DFT results

Calculations on SiSn (space group P-6m2) (+2% biaxial strain in the (0001) plane) with DFT (PBEsol) yield a computed band gap of 0.0 eV.

Calculations on Sc₃C₂ (space group R-3c) with PET-OMAD-S (machine-learned potential) yield a lowest optical phonon at the zone centre (negative if imaginary) of 195.9 cm⁻¹.

With DFT (r2SCAN), we obtain for CdZn₃S₃Te (space group Cm) (+3% uniaxial strain along [100], other dimensions held) a lowest optical phonon at the zone centre (negative if imaginary) of 36.13 cm⁻¹.

Calculations on Zr₂InN (space group R3m) with DFT-LDA yield a computed band gap of 0.0 eV.

Calculations on Li₂GeTe₃ (space group Imm2) with PET-OMAD-S (machine-learned potential) yield a volume of 29 Å³ per atom.

Calculations on BaSr3AsSe2I (space group Pm) with MS2 yield a computed band gap of 0.8 eV.

With WC, we obtain for AgCuIn (space group I4mm) (-1.5% biaxial strain in the (100) plane) a density of states within about 0.2 eV of the Fermi level of 0.258 states/eV per atom, a mean Fermi velocity of 11.49 10⁵ m/s, an energy relative to the unstrained cell of 0.474 meV/atom and a mean in-plane stress, positive in tension of 0.079 GPa.

With DFT (r2SCAN), we obtain for VNi6Bi (space group P4/mmm) (-3% biaxial strain in the (001) plane) (remark: without LO-TO splitting) a highest zone-center phonon frequency of 295 cm⁻¹.

Calculations on Co2PtNiAl2 (space group P4mm) with HSEsol (remark: doubtful: the cell isn't fully relaxed) yield a computed band gap of 0.0 eV.

Calculations on CuHgInTe₃ (space group Cm) with hybrid DFT (HSE06) yield a computed smallest direct gap of 0.504 eV.

With DFT (PBEsol), we obtain for HgNi (space group Pm-3m) (on the lattice of AuNi) a net magnetic moment of 0.0 μB per atom.

With DFT (PBEsol), we obtain for HfCuAl2 (space group P4/mmm) a lowest optical phonon at the zone centre (negative if imaginary) of 114.0 cm⁻¹, a resistivity from phonons at 300 K (in the basal plane) of 13.24 μΩ cm, a resistivity from phonons at 300 K (along c) of 10.14 μΩ cm, an electron-phonon coupling constant λ of 0.247 and an electrons' mean free path at 300 K of 12.70 nm.

With SG4, we obtain for TiAgAl₅ (space group P4/mmm) a formation energy of -0.1 eV per atom.

Calculations on Hf₃TaO (space group Pm-3m) (+4.5% uniaxial strain along [110]) with HISS+SOC yield a volume of 18 Å³ per atom.

With MACE-MPA-0 (machine-learned potential), we obtain for Ti₂Cr₂C₃ (space group C2/m) a volume of 10 Å³ per atom.

With RS-DDH, we obtain for Te₂O₃F₂ (space group P-1) (+2% biaxial strain in the (001) plane, other dimensions held) a computed smallest direct gap of 5.673 eV.

With RPA@r²SCAN, we obtain for rock-salt GaP (space group Fm-3m) a formation energy of 0.0 eV per atom. Experimentally, GaP (zincblende, F-43m) has a formation enthalpy of -100.4 kJ/mol (298.15 K).

With DFT (r2SCAN), we obtain for Ba₂TaNbO₆ (space group Fm-3m) a longitudinal speed of sound in a polycrystal of 6.424 km/s, a transverse speed of sound in a polycrystal of 3.572 km/s and an elastic Debye temperature of 494.0 K.

With SevenNet-l3i5 (machine-learned potential), we obtain for Sn₃PbCl₈ (space group Cm) a formation energy of -1.1 eV per atom.

Calculations on InSnGaF₆ (space group P3) with DFT-LDA yield a formation energy of -2.5 eV per atom.

Calculations on dibismuth triselenide (space group P2₁/m) (-4.5% biaxial strain in the (100) plane) with BLYP yield a volume of 35 Å³ per atom. In experiments on unstrained Bi2Se3 (R-3m), the volume is 28.38 Å³/atom (diffraction).

Calculations on GeSnS₂Se₂ (space group Cm) (on the lattice of ZrSnS2Se2) with r²SCAN+D3(BJ) yield a mean distance to the nearest neighbour of 2.539 Å and a mean distance from the Ge site to its 6 nearest neighbours of 2.550 Å.

With DFT-LDA, we obtain for KNaMg₂P₂ (space group P4mm) a volume of 22 Å³ per atom.

With hybrid DFT (HSE06), we obtain for Ge₅SSe₃Te (space group R3m) (-1% biaxial strain in the (0001) plane) a computed smallest direct gap of 0.841 eV, an energy relative to the unstrained cell of 1.431 meV/atom and a mean in-plane stress, positive in tension of -0.978 GPa.

Calculations on AlSiP (space group P3m1) (-4.5% uniaxial strain along [0001]) with DFT-LDA yield an energy relative to the unstrained cell of 21.04 meV/atom and a uniaxial stress, positive in tension of -7.401 GPa.

Calculations on HfTe (space group P-6m2) (at 8 GPa) with DFT-LDA yield a density of states within about 0.2 eV of the Fermi level of 0.107 states/eV per atom.

With mTASK, we obtain for CsLi₂Sb (space group Pmmn) a computed band gap of 3.2 eV.

With hybrid DFT (HSE06), we obtain for gamma-TiCu (space group P4/nmm) (+1.5% shear strain between [100] and [001]) a lowest optical phonon at the zone centre (negative if imaginary) of 180.5 cm⁻¹.

With PET-MAD-S 1.6 (machine-learned potential), we obtain for Cd3Hg3Se2S4 (space group Cm) a volume of 27 Å³ per atom.

With hybrid DFT (HSE06), we obtain for La2VAsO8 (space group I-4m2) a computed band gap of 5.1 eV.

Calculations on La₃YO (space group Pm-3m) (at 2 GPa) with MACE-MPA-0 (machine-learned potential) (remark: without LO-TO splitting) yield a highest zone-center phonon frequency of 276 cm⁻¹.

With r²SCAN+D3(BJ)+SOC, we obtain for Mo₃B₂ (space group P4/mbm) a formation energy of -0.4 eV per atom.